First-principles data

Task: estimate the PET-OMat-S (machine-learned potential) result for AgNiAl3 (P3m1) (remark: without LO-TO splitting).
Answer: highest Γ-point phonon frequency 353 cm-1

Task: estimate the PET-OMAD-S (machine-learned potential) result for LiF (Fm-3m) (remark: without LO-TO splitting).
Answer: highest Γ-point phonon frequency 288 cm-1
As measured, LiF (Fm-3m) has a highest zone-centre phonon of 305.2 cm⁻¹.

Task: estimate the SevenNet-0 (machine-learned potential) result for AuAg2In (No. 156) (remark: without LO-TO splitting).
Answer: highest Γ-point phonon frequency 146 cm-1

Q: What does PET-MAD-S 1.6 (machine-learned potential) give for VNbCB (P3m1) (remark: without LO-TO splitting)?
A: The highest Γ-point phonon frequency is 691 cm-1.